Simulation summary

Crystal; Space group; System; Theory; V/N [Å3/atom]; experiment
monoclinic ZnWO4; -; +2% (010) biaxial strain; DFT (r2SCAN); 11; unstrained ZnWO4 (P2/c): volume 11.03 Å³/atom (diffraction)
HfMoSi2C4; P3m1, #156; -; HISS; 12; -
Sb2GaP2As; Imm2, #44; -; DFT (r2SCAN); 26; -
Ge2ZrF8; C2/m, #12; ε_[010] = -0.5%, uniaxial; rev-vdW-DF2; 16; -